| Compound | Space group | Case | Functional | Remark | Result | experimental value |
|---|---|---|---|---|---|---|
| GaAlO3 | Pna21 | - | r2SCAN+rVV10 | - | magnetic moment 0.00 μB per atom | - |
| orthorhombic Ti6Ge5 | Ibam | - | GGA-PBEsol | - | shear modulus 94 GPa; tensile modulus 230 GPa | - |
| Sr5Nb4O15 | P-3c1 | - | r²SCAN | - | formation energy from the elements -3.21 eV atom⁻¹ | - |
| cubic calcium indate | Fd-3m | - | r²SCAN | - | magnetic moment 0.00 μB per atom | - |
| tetragonal Ba2ZnN2 | I4/mmm | - | r2SCAN+rVV10 | - | atomic volume 22.1 Å³ per atom | volume = 22.51 Å³/atom (diffraction) |
| (001) monoclinic Fe8PdGa7Te8O48 surface | C2 | - | r²SCAN | may be polar | γ_surf 1.72 J m⁻² | - |
| Bi12TiO20 | I23 | - | r2SCAN+rVV10 | - | calculated density 9.17 g cm⁻³; energy above the lowest-energy combination of other phases -6 meV per atom; cohesive energy of the solid 4.35 eV atom⁻¹ | density = 9.1 g/cm³ (sillenite, single crystal, pycnometry) |
| (112) tetragonal Ti4TaGe3 surface | I4/mcm | - | r²SCAN | - | γ_surf 1.99 J m⁻² | - |
| orthorhombic Y2TiN | Immm | - | r2SCAN+rVV10 | - | atomic volume 20.9 Å³ per atom | - |
| orthorhombic Sr3CdO4 | Cmmm | - | r2SCAN+rVV10 | - | formation energy from the elements -2.58 eV atom⁻¹ | - |
| orthorhombic yttrium scandate | Ibca | Sc self-interstitial | r2SCAN, against HSE06's band edges | - | EC − ED 1.04 eV; acceptor energy level EA measured from the top of the valence band 4.88 eV; deepest defect transition level, from the nearer of the VBM and CBM 1.61 eV | - |
| monoclinic Cu3In2GaSe6 | C2 | Pt on the Cu site | the study of a defect (r2SCAN, against HSE06's band edges) | - | E_form (mid-gap Fermi level, growth conditions favoring the defect) 1.71 eV | - |
| Ga2VO4 | Imma | - | r²SCAN | - | elongation of the equilibrium crystal shape 1.03; equilibrium crystal shape (ECS) flatness 1.21; Wulff area fraction of the main facet family 39 %; Wulff-averaged surface energy 0.904 J m⁻²; formation energy of a 5 nm nanoparticle -2.061 eV atom⁻¹; Wadell sphericity of the Wulff polyhedron 0.91 | - |
| NiAs-type cobalt monoantimonide | - | - | r²SCAN | - | magnetic moment 0.00 μB per atom | - |
| monoclinic Na2SnSe3 | P21/c | - | r²SCAN | - | atomic volume 28.4 Å³ per atom | - |
| orthorhombic indium monosulfide | Pnnm | - | an optimally tuned hybrid (PBE-based, with a spin-orbit correction) | - | calculated difference between the minimum direct gap and the fundamental gap with the optimally tuned hybrid functional 0.33 eV | - |
| Th3BSe2 | C2/m | - | HSE06 with spin-orbit coupling | - | calculated electronic band gap 0.00 eV | - |
| Pd2Cu5Al | Pbam | - | r²SCAN | - | bulk elastic modulus 167 GPa | - |
| rhombohedral Mg4HgS5 | R3m | - | a calculation of effective masses (r2SCAN on HSE06's structure, without spin-orbit coupling) | - | conduction-band density of states effective mass 0.31 m_e; valence-band DOS effective mass 2.35 m_e; average hole effective mass 1.06 m_e; minimum interband spacing to the next-higher band over near-edge electron states 1.50 eV; minimum directional electron effective mass 0.22 m_e; effective electron mass mn* in the direction of largest mass 0.74 m_e | - |
| orthorhombic TlAgSe | Pnma | - | HSE | - | formation energy from the elements -0.31 eV atom⁻¹ | formation enthalpy = -74.3 kJ/mol (298 K, EMF) |
| CoRu7 | P-6m2 | - | r²SCAN | - | calculated density 12.07 g cm⁻³; energy above the lowest-energy combination of other phases 77 meV per atom; cohesive energy of the solid 6.02 eV atom⁻¹; total density of states (TDOS) at EF 0.98 per eV per atom | - |
| monoclinic SrMo(PO4)2 | C2/m | - | r2SCAN+U | - | atomic volume 13.3 Å³ per atom | - |
| orthorhombic SrHo8Cu8Pb7 | Fmm2 | - | r²SCAN | - | calculated density 10.30 g cm⁻³; energy above the lowest-energy combination of other phases 231 meV per atom; total density of states (TDOS) at EF 0.43 per eV per atom | - |
| (210) orthorhombic dicobalt germanide surface | Pnma | - | RPBE | - | Ead of O using RPBE 0.031 eV | - |